DFT results

We ran r²SCAN on tetragonal YbRu<sub>2</sub>Ge<sub>2</sub> in I4/mmm and found that its a-axis lattice constant is 4.232 Å, its c-axis length is 9.885 Å, its density is 9.762 g/cc, its nearest-neighbor distance averaged over all atoms is 2.586 Å and its minimum atomic pair distance r<sub>min</sub> is 2.420 Å. Experimentally, YbRu2Ge2 (I4/mmm) has a = 4.212, c = 9.755 Å (single crystal, X-ray powder diffraction).

When Sb substituting for Pb (site 3 of 3) in Pb3Hf2SnO9 in P3m1 (1 in 9) is calculated with HSE06 (remark: doubtful: it includes the strain energy of another functional's geometry), the substitution energy is 2.58 eV.

When an ultrathin sheet of rhombohedral yttrium(III) bromide in R-3 (4 layers) is calculated with rVV10, the EA is 3.72 eV.

We ran PBEsol on monoclinic SrPb<sub>3</sub>Ge<sub>2</sub>Se<sub>8</sub> in C2 and found that its orientationally averaged effective hole mass (harmonic average) is 1.142 m_0 and its mixing energy relative to Sr<sub>2</sub>GeSe<sub>4</sub> and Pb<sub>2</sub>GeSe<sub>4</sub> in the Ama2 structure is -4.911 meV atom⁻¹.

We ran HSE06 on the (110) surface of MgZnTe2 in I-42d (11.1 Å film) and found that its E<sub>surf</sub> is 0.31 J/m².

When the (100) surface of InAl4N5 in I-4 (7.1 Å film) is calculated with HSE06, the calculated E<sub>gap</sub> is 1.61 eV. In experiments on Al0.8In0.2N (alloy, P63mc), the band gap is 4.24 eV (film, along c, 300 K, spectroscopic ellipsometry).

We ran SevenNet-0 (machine-learned potential) on Sc<sub>Y</sub> (site 2 of 4) in orthorhombic Y<sub>6</sub>PdNi in Pmc2<sub>1</sub> (1 in 24) and found that its substitution energy is 0.00 eV.

When neutral Va<sub>Au</sub> in tetragonal Mg<sub>2</sub>AuIn in P4/mmm (32-atom cell) is calculated with PBEsol, the D(E) averaged from about 0.4 eV below to about 0.4 eV above E<sub>F</sub> is 0.351 states/eV per atom.